Computed values

At the B3LYP level, Cu3Y3SeS5 (P31m) shows a theoretical Eg of 2.00 eV.
According to PBEsol, CdAl4Sb4Te (R3m) has a cell volume per atom of 30.0 Å³ per atom.
At the PBEsol level, orthorhombic Cd₇S₄Se₃ (Imm2) shows a cell volume per atom of 26.1 Å³ per atom.
According to r²SCAN+SOC, orthorhombic ZnAu₂ (Cmc2₁) has a theoretical Eg of 0.00 eV.
At the MS1 level, Ta3Cr (P4/mmm) (+1% biaxial strain in the (100) plane) shows a near-Fermi-level density of states (DOS, window half-width ≈ 0.2 eV) of 1.127 states/eV per atom, a mean Fermi speed of 4.474 10⁵ m/s, an E_strain of 2.329 meV/atom and a direction-averaged in-plane stress σip (positive for tension) of 2.405 GPa.
According to rev-vdW-DF2, cubic VAu₃Te₄ (P4̄3m) (in the Ag₃VTe₄ lattice) has a frequency of the lowest Γ-point optical mode (negative values denote imaginary frequencies) of 37.84 cm⁻¹.
According to HSE06, monoclinic ZnGePAs (Cc) has a theoretical Eg of 1.61 eV.
At the PBEsol level, rhombohedral TiHfGe₂ (R3̄m) shows a ⟨ρλ⟩ (orientational average) of 35.22 10⁻¹⁶ Ω m², an in-plane ρ0 × λ (⊥ c) of 41.15 10⁻¹⁶ Ω m², a ρ × λ parallel to the c axis of 27.34 10⁻¹⁶ Ω m², a ν_VRH of 0.347, a longitudinal wave speed cL in a polycrystal of 4.551 km/s and a transverse elastic wave velocity in the polycrystal of 2.204 km/s.
According to PET-MAD-S 1.6 (machine-learned potential), cubic InLa₇ (Fm3̄m) has a cell volume per atom of 34.0 Å³ per atom.
According to HSE06, rhombohedral Rb₃SbF₆ (R3) has a theoretical Eg of 5.90 eV.
At the rigid-ion Morse (force field) level, Mg3ZnGe2O8 (P-3m1) (remark: without LO-TO splitting) shows a maximum zone-center phonon frequency (no LO-TO splitting) of 880 cm⁻¹.
According to HSE06, chalcopyrite CuGaSe2 (I-42d) (+1.5% biaxial strain in the (110) plane) has a cell volume per atom of 22.6 Å³ per atom. Measurements on unstrained CuGaSe2 (I-42d) find a volume of 21.76 Å³/atom (293 K, diffraction).
At the r2SCAN level, InB3As2Sb2 (C2) (remark: doubtful: the gap is so narrow that the bands may be inverted) shows a mh* (harmonic average over directions) of 0.150 m₀.
According to PBEsol, tetragonal Sn₂IrCo₃Sc₆ (I4mm) has a near-Fermi-level density of states (DOS, window half-width ≈ 0.4 eV) of 0.579 states/eV per atom, a spin polarization P close to the Fermi level of 5.41 %, a Voigt–Reuss–Hill shear modulus of 44.11 GPa, an E_Hill of 115.1 GPa, a Γ-point frequency of the computational cell's topmost phonon branch of 280.0 cm⁻¹ and a largest local magnetic moment (spin contribution) of 0.328 Bohr magnetons.
At the PBEsol level, tetragonal CoTa₄Si (I422) (-0.8% [110] uniaxial strain) shows a frequency of the lowest Γ-point optical mode (negative values denote imaginary frequencies) of 90.19 cm⁻¹.
According to HSE06, orthorhombic CaLi₂Cl₂Br₂ (Cmmm) has a theoretical Eg (direct) of 6.004 eV and a mh* (harmonic average over directions) of 0.940 m₀.